Simulation summary

| Formula | Space group | System | Theory | Remark | Result | measured |
|---|---|---|---|---|---|---|
| Cu5WSi4 | P4/mmm | - | TM | doubtful | density of states within about 0.2 eV of the Fermi level 0.466 states/eV per atom | - |
| SnSiO4 | P312 | P312 atomic arrangement with 12% mixed pairs | PBEsol | - | volume 19.5 Å³ per atom | - |
| Y2S2Se | C2/m | - | HSE06 | - | formation energy -2.26 eV per atom | - |
| CaHfPb2O6 | P4mm | - | GW (G0W0@PBE) | - | computed band gap 1.50 eV | - |
| delafossite CuGaO2 | R-3m | - | PBEsol | doubtful | hole mass (harmonic mean over directions) 1.569 m_e | - |
| Sc5Ag4In | P4/mmm | +2.25% biaxial strain in the (001) plane | r2SCAN | - | lattice constant a 3.511 Å; lattice constant c 16.91 Å; density 6.144 g/cm³; mean distance to the nearest neighbour 2.986 Å; shortest distance from In to its first shell of neighbours 3.093 Å; longest distance from In to its first shell of neighbours 3.511 Å | - |
| Sr5Ag | P4/mmm | under biaxial strain of -2% in the (100) plane | HSE06 | - | density of states within about 0.2 eV of the Fermi level 0.841 states/eV per atom; energy relative to the unstrained cell 4.162 meV/atom; mean in-plane stress, positive in tension -0.740 GPa | - |
| ScBi3Ru2O9 | C2/m | P = 20 GPa | LDA | - | density of states within about 0.4 eV of the Fermi level 0.507 states/eV per atom; largest spin moment on one atom 0.000 μB | - |
| MgCuAgI4 | Ama2 | - | r2SCAN | - | mean electron effective mass 0.26 electron masses | - |
| Zn6S5Te | R3 | - | PET-OMat-S (machine-learned potential) | - | elastic constant C44 24.60 GPa; Poisson's ratio (Hill average) 0.298; longitudinal speed of sound in a polycrystal 4.833 km/s; transverse speed of sound in a polycrystal 2.594 km/s; elastic Debye temperature 309.5 K | - |
| laitakarite (Bi4Se3) | R-3m | +2.4% uniaxial strain along [0001], other dimensions held | LDA | - | computed band gap 0.00 eV | - |
| Ge2Se3 | R-3 | - | EV93 | - | density of states within about 0.2 eV of the Fermi level 0.597 states/eV per atom | - |
| Sc4RhCo2Hg | R-3m | +2.4% biaxial strain in the (0001) plane | PBEsol+DMFT | - | largest lasting moment of a d shell in the paramagnet 0.445 μB; largest instantaneous moment of a d shell 1.489 μB; mass enhancement of the quasiparticles 1.514 | - |
| Pb6SSeTe4 | Cm | under biaxial strain of -3% in the (100) plane | PBEsol | - | computed band gap 0.25 eV | - |
| Ag4ZnCdO8 | F-43m | on the lattice of Cu4ZnCdO8 | PBEsol | doubtful: the cells may be in different spin or electronic states, so their differences needn't come from the stated change | density of states within about 0.4 eV of the Fermi level 0.887 states/eV per atom | - |
| FeBiTe | P2_1/c | - | r2SCAN | doubtful | mean electron effective mass 2.24 electron masses | - |
| AgZnTe2 | I-42d | - | PET-OMat-S (machine-learned potential) | - | elastic constant C44 3.84 GPa; Poisson's ratio (Hill average) 0.453 | - |
| TiNb3P4 | Pmm2 | - | PET-OMat-S (machine-learned potential) | - | bulk modulus 153 GPa | - |
| Zr2CoNi3Ge3 | Amm2 | +2% biaxial (001) strain at constant perpendicular cell length | r2SCAN | - | density of states within about 0.2 eV of the Fermi level 0.671 states/eV per atom; energy relative to the unstrained cell 14.23 meV/atom; mean in-plane stress, positive in tension 7.586 GPa | - |
| Ti3Pb | Pm-3m | - | PBEsol | doubtful: two programs disagree under PBEsol | reflectance at 589 nm 62.70 %; refractive index at 589 nm 2.896; extinction coefficient at 589 nm 3.984; refractive index at 193 nm 1.390 | - |
| GaAlNBi | Pmn2_1 | under biaxial strain of +2.4% in the (010) plane | r²SCAN+D3(BJ) | - | density of states within about 0.2 eV of the Fermi level 0.298 states/eV per atom; mean in-plane stress, positive in tension 3.653 GPa | - |
| Ti3In | Cmcm | - | HSE06 | - | computed band gap 0.00 eV | - |
| MnSiN2 | R-3m | - | vdW-DF-C09 | not the ground state | computed band gap 0.00 eV | MnSiN2 (Pna21): band gap 3.5 eV (powder, diffuse reflectance) |
| PbHgS2 | P3m1 | at 2 GPa | PBEsol | - | mean electron effective mass 0.34 electron masses | - |